Calculated properties

zinc-blende boron nitride, (1 1 0)-oriented surface, thickness t = 9.0 Å by GLLB-SC -> calculated band gap 4.58 eV; vs measured: bulk BN (cubic, F-43m): band gap 6.0 eV
ZrTiSe<sub>2</sub>Te<sub>2</sub>, point defect I<sub>Se</sub> (next to 2 Ti and 1 Zr) in a sheet, 12.5% I doping by GGA-PBE -> height between the outermost atoms 3.615 Å, mean distance from the doped site to its 3 nearest neighbours 2.971 Å, change in area per atom 0.958 %
CsKH<sub>2</sub>F<sub>4</sub> [I422, tetragonal], (1 0 0)-oriented surface, thickness t = 5.9 Å by PBE+D3(BJ) (remark: doubtful: the cells may differ in a second way, such as a distortion that only some of them made, so their differences needn't come from the stated change) -> ionization energy 7.72 eV
monteponite (cadmium oxide) by GGA-PBE -> lattice constant a 4.783 Å, density 7.795 g/cm³, mean distance to the nearest neighbour 2.392 Å, mean distance from Cd to its 6 nearest neighbours 2.392 Å; vs measured: a = 4.69 Å, density 8150 kg/m³ (cubic, 298 K)
Ba<sub>3</sub>Pd<sub>6</sub>P<sub>3</sub>Sb<sub>2</sub>As [Cm, monoclinic] by LAK -> calculated band gap 0.00 eV
skutterudite iron triantimonide, point defect Sn<sub>Sb</sub>, substitution level 1/24 by GGA-PBEsol -> substitution energy 0.35 eV
LiSn2As2, (11-20) film, about 8 Å thick, with Zn for the outermost Sn by HSE03 (remark: doubtful: the step to a band edge, which was taken from another method's bands, may not hold here) -> calculated band gap 0.47 eV
ordered Hf<sub>0.5</sub>Ti<sub>0.5</sub>N [P-3m1, trigonal], (10-10)-oriented surface, thickness t = 10.7 Å by GGA-PBE -> density of states at the Fermi level 0.424 states/eV per atom
TiNbN<sub>2</sub> [P3m1, trigonal] by GGA-PBEsol (remark: doubtful: it includes the strain energy of another functional's geometry) -> energy of formation -1.38 eV/atom
brookite (titanium dioxide), (0 1 0)-oriented surface, thickness t = 9.3 Å by HSE -> calculated smallest direct gap 4.210 eV; vs measured: bulk TiO2 (brookite, Pbca): band gap 3.2 eV (direct)
LiRh [P-6m2], (11-20) surface, 3.9 Å film by GGA-PBE (remark: doubtful: it includes the strain energy of another functional's geometry) -> surface energy 1.56 J/m2
K2Au3 [Immm], (100) surface, 7.3 Å film by optB86b-vdW (remark: doubtful) -> density of states within about 0.2 eV of the Fermi level 0.356 states/eV per atom
cubic lithium zinc antimonide by PBEsol+D3(BJ) -> volume 19.8 Å³/atom
RuIr<sub>3</sub>Ni<sub>2</sub>Si<sub>3</sub> [P3m1, trigonal], point defect Ag<sub>Ir</sub> (next to 3 Ni, 1 Ru and 6 Si), substitution level 1/12 by PET-OMAD-S (machine-learned potential) -> substitution energy 1.60 eV
molybdenum diphosphide [Cmc2<sub>1</sub>, orthorhombic] by DFT-LDA (remark: doubtful: it includes the strain energy of another functional's geometry) -> energy of formation -0.63 eV/atom
orthorhombic dicobalt phosphide, (0 0 1)-oriented surface, thickness t = 9.8 Å by GGA-PBEsol -> surface energy 2.34 J/m2
cubic Heusler Mn<sub>3</sub>Ge by GGA-PBEsol (remark: doubtful) -> volume 11.5 Å³/atom
AlB2-type ZrB2 [P6/mmm], Cl substituting for B, 1 in 16 by optB88-vdW -> density of states within about 0.4 eV of the Fermi level 0.222 states/eV per atom
NiZnAl4 [I422], (100) surface, 9.1 Å film by r²SCAN (remark: doubtful: it includes the strain energy of another functional's geometry) -> surface energy 1.18 J/m2
cubic aluminum phosphide, (1 1 0)-oriented surface, thickness t = 3.9 Å by r²SCAN+D3(BJ) -> electron affinity 3.68 eV
Sc<sub>3</sub>AlO<sub>6</sub> [R3, rhombohedral] by GGA-PBEsol (remark: doubtful) -> hole mass (harmonic mean over directions) 1.293 m_e
KTl<sub>2</sub>Bi<sub>3</sub>S<sub>6</sub> [C2/m, monoclinic] by LAK -> mean electron mass 0.26 m_e
ordered ZnSe<sub>0.5</sub>Te<sub>0.5</sub> [P3m1, trigonal], (11-20)-oriented surface, thickness t = 6.2 Å by HSE06@PBE -> ionization energy 6.15 eV
1T-SnSSe, freestanding sheet, 2L by HSE06@PBE -> calculated band gap 1.50 eV; vs measured: SnSSe (alloy, P-3m1): band gap 1.59 eV (nanostructure, diffuse reflectance)